Calculated properties

1. β-Ga2O3 (space group C2/m, monoclinic), (010)-plane biaxial strain: -1.5%: HSE06 volume 10.3 Å³/atom; vs lab value: unstrained Ga2O3 (C2/m): volume 10.44 Å³/atom (273 K, diffraction)